According to DFT-r2SCAN, LiZnGaGeP₂S₂ (P2) has a phononic thermal conductivity κph parallel to the crystallographic a axis at 300 K from the BTE at the r2SCAN level of 22.80 W/(m·K), a κL along b at 300 K (r2SCAN, phonon BTE) of 6.16 W/(m·K), a lattice thermal conductivity along the c axis at 300 K (BTE, r2SCAN) of 22.21 W/(m·K), a Λ at κ_cum/κL = 0.5 (r2SCAN phonon BTE, 300 K) of 181.7 nm, a directionally averaged lattice thermal conductivity κl at 300 K for a monoisotopic composition (Peierls–Boltzmann equation, r2SCAN) of 18.05 W/(m·K) and a four-phonon contribution to the total scattering rate of heat-carrying phonons at 300 K (BTE, r2SCAN) of 9.0 %. According to r2SCAN+rVV10, In2AsP (P-4m2) has a phononic thermal conductivity κph parallel to the crystallographic a axis at 300 K from the BTE at the r2SCAN level of 38.68 W/(m·K), a κL along b at 300 K (r2SCAN, phonon BTE) of 38.68 W/(m·K), a lattice thermal conductivity along the c axis at 300 K (BTE, r2SCAN) of 36.00 W/(m·K), a Λ at κ_cum/κL = 0.5 (r2SCAN phonon BTE, 300 K) of 949.9 nm, a directionally averaged lattice thermal conductivity κl at 300 K for a monoisotopic composition (Peierls–Boltzmann equation, r2SCAN) of 37.89 W/(m·K) and a four-phonon contribution to the total scattering rate of heat-carrying phonons at 300 K (BTE, r2SCAN) of 33.0 %. According to DFT-r2SCAN, wurtzite-derived ZnSiN₂ has a phononic thermal conductivity κph parallel to the crystallographic a axis at 300 K from the BTE at the r2SCAN level of 50.73 W/(m·K), a κL along b at 300 K (r2SCAN, phonon BTE) of 52.18 W/(m·K), a lattice thermal conductivity along the c axis at 300 K (BTE, r2SCAN) of 60.24 W/(m·K), a Λ at κ_cum/κL = 0.5 (r2SCAN phonon BTE, 300 K) of 701.4 nm, a directionally averaged lattice thermal conductivity κl at 300 K for a monoisotopic composition (Peierls–Boltzmann equation, r2SCAN) of 56.23 W/(m·K) and a four-phonon contribution to the total scattering rate of heat-carrying phonons at 300 K (BTE, r2SCAN) of 3.6 %. According to r2SCAN+rVV10, Cd₃BeSe₄ (P4̄3m) has a phononic thermal conductivity κph parallel to the crystallographic a axis at 300 K from the BTE at the r2SCAN level of 5.17 W/(m·K), a κL along b at 300 K (r2SCAN, phonon BTE) of 5.17 W/(m·K), a lattice thermal conductivity along the c axis at 300 K (BTE, r2SCAN) of 5.17 W/(m·K), a Λ at κ_cum/κL = 0.5 (r2SCAN phonon BTE, 300 K) of 68.9 nm, a directionally averaged lattice thermal conductivity κl at 300 K for a monoisotopic composition (Peierls–Boltzmann equation, r2SCAN) of 5.31 W/(m·K) and a four-phonon contribution to the total scattering rate of heat-carrying phonons at 300 K (BTE, r2SCAN) of 20.4 %. At the DFT-r2SCAN level, BeScAlTiO₆ (Pna2₁) shows a phononic thermal conductivity κph parallel to the crystallographic a axis at 300 K from the BTE at the r2SCAN level of 3.24 W/(m·K), a κL along b at 300 K (r2SCAN, phonon BTE) of 1.81 W/(m·K), a lattice thermal conductivity along the c axis at 300 K (BTE, r2SCAN) of 2.20 W/(m·K), a Λ at κ_cum/κL = 0.5 (r2SCAN phonon BTE, 300 K) of 5.6 nm, a directionally averaged lattice thermal conductivity κl at 300 K for a monoisotopic composition (Peierls–Boltzmann equation, r2SCAN) of 2.43 W/(m·K) and a four-phonon contribution to the total scattering rate of heat-carrying phonons at 300 K (BTE, r2SCAN) of 10.2 %. According to r2SCAN+rVV10, In₃AsS₃ (Cm) has a phononic thermal conductivity κph parallel to the crystallographic a axis at 300 K from the BTE at the r2SCAN level of 2.20 W/(m·K), a κL along b at 300 K (r2SCAN, phonon BTE) of 3.80 W/(m·K), a lattice thermal conductivity along the c axis at 300 K (BTE, r2SCAN) of 1.66 W/(m·K), a Λ at κ_cum/κL = 0.5 (r2SCAN phonon BTE, 300 K) of 28.8 nm, a directionally averaged lattice thermal conductivity κl at 300 K for a monoisotopic composition (Peierls–Boltzmann equation, r2SCAN) of 2.49 W/(m·K) and a four-phonon contribution to the total scattering rate of heat-carrying phonons at 300 K (BTE, r2SCAN) of 36.0 %. At the r2SCAN+rVV10 level, Cs₅SnBi₂P (Pnma) shows a phononic thermal conductivity κph parallel to the crystallographic a axis at 300 K from the BTE at the r2SCAN level of 0.20 W/(m·K), a κL along b at 300 K (r2SCAN, phonon BTE) of 0.23 W/(m·K), a lattice thermal conductivity along the c axis at 300 K (BTE, r2SCAN) of 0.16 W/(m·K), a Λ at κ_cum/κL = 0.5 (r2SCAN phonon BTE, 300 K) of 4.6 nm, a directionally averaged lattice thermal conductivity κl at 300 K for a monoisotopic composition (Peierls–Boltzmann equation, r2SCAN) of 0.20 W/(m·K) and a four-phonon contribution to the total scattering rate of heat-carrying phonons at 300 K (BTE, r2SCAN) of 20.4 %. At the DFT-r2SCAN level, ZnGeTeO6 (P312) shows a phononic thermal conductivity κph parallel to the crystallographic a axis at 300 K from the BTE at the r2SCAN level of 5.13 W/(m·K), a κL along b at 300 K (r2SCAN, phonon BTE) of 5.13 W/(m·K), a lattice thermal conductivity along the c axis at 300 K (BTE, r2SCAN) of 5.27 W/(m·K), a Λ at κ_cum/κL = 0.5 (r2SCAN phonon BTE, 300 K) of 49.9 nm, a directionally averaged lattice thermal conductivity κl at 300 K for a monoisotopic composition (Peierls–Boltzmann equation, r2SCAN) of 5.23 W/(m·K) and a four-phonon contribution to the total scattering rate of heat-carrying phonons at 300 K (BTE, r2SCAN) of 5.6 %. According to DFT-r2SCAN, verbeekite (PdSe₂) has a phononic thermal conductivity κph parallel to the crystallographic a axis at 300 K from the BTE at the r2SCAN level of 8.52 W/(m·K), a κL along b at 300 K (r2SCAN, phonon BTE) of 4.92 W/(m·K), a lattice thermal conductivity along the c axis at 300 K (BTE, r2SCAN) of 10.97 W/(m·K), a Λ at κ_cum/κL = 0.5 (r2SCAN phonon BTE, 300 K) of 47.8 nm, a directionally averaged lattice thermal conductivity κl at 300 K for a monoisotopic composition (Peierls–Boltzmann equation, r2SCAN) of 8.61 W/(m·K) and a four-phonon contribution to the total scattering rate of heat-carrying phonons at 300 K (BTE, r2SCAN) of 8.0 %. Experiment gives PdSe2 (Pbca) a thermal conductivity of 25.35 W/(m K) (nanostructure, 7.2 nm, in the basal plane, 295 K, micro-Raman thermometry) and a thermal conductivity of 9.4 W/(m K) (nanostructure, 9.6 nm, in the basal plane, 295 K, suspended thermal bridge). At the r2SCAN+rVV10 level, HgCd₂ZnSe₄ (Pmn2₁) shows a phononic thermal conductivity κph parallel to the crystallographic a axis at 300 K from the BTE at the r2SCAN level of 1.36 W/(m·K), a κL along b at 300 K (r2SCAN, phonon BTE) of 1.18 W/(m·K), a lattice thermal conductivity along the c axis at 300 K (BTE, r2SCAN) of 1.29 W/(m·K), a Λ at κ_cum/κL = 0.5 (r2SCAN phonon BTE, 300 K) of 36.3 nm, a directionally averaged lattice thermal conductivity κl at 300 K for a monoisotopic composition (Peierls–Boltzmann equation, r2SCAN) of 1.29 W/(m·K) and a Γ_4ph/Γ_total of heat-carrying phonons (r2SCAN+vdW, 300 K) of 30 %. According to DFT-r2SCAN, Mg2CdO3 (P-3m1) has a phononic thermal conductivity κph parallel to the crystallographic a axis at 300 K from the BTE at the r2SCAN level of 11.65 W/(m·K), a κL along b at 300 K (r2SCAN, phonon BTE) of 11.65 W/(m·K), a lattice thermal conductivity along the c axis at 300 K (BTE, r2SCAN) of 7.92 W/(m·K), a Λ at κ_cum/κL = 0.5 (r2SCAN phonon BTE, 300 K) of 14.8 nm, a directionally averaged lattice thermal conductivity κl at 300 K for a monoisotopic composition (Peierls–Boltzmann equation, r2SCAN) of 10.75 W/(m·K) and a four-phonon contribution to the total scattering rate of heat-carrying phonons at 300 K (BTE, r2SCAN) of 7.3 %. According to DFT-r2SCAN, Mg₂CdAs₂ (I4₁/acd) has a phononic thermal conductivity κph parallel to the crystallographic a axis at 300 K from the BTE at the r2SCAN level of 1.45 W/(m·K), a κL along b at 300 K (r2SCAN, phonon BTE) of 1.45 W/(m·K), a lattice thermal conductivity along the c axis at 300 K (BTE, r2SCAN) of 1.24 W/(m·K), a Λ at κ_cum/κL = 0.5 (r2SCAN phonon BTE, 300 K) of 111.7 nm, a directionally averaged lattice thermal conductivity κl at 300 K for a monoisotopic composition (Peierls–Boltzmann equation, r2SCAN) of 1.39 W/(m·K) and a four-phonon contribution to the total scattering rate of heat-carrying phonons at 300 K (BTE, r2SCAN) of 9.9 %.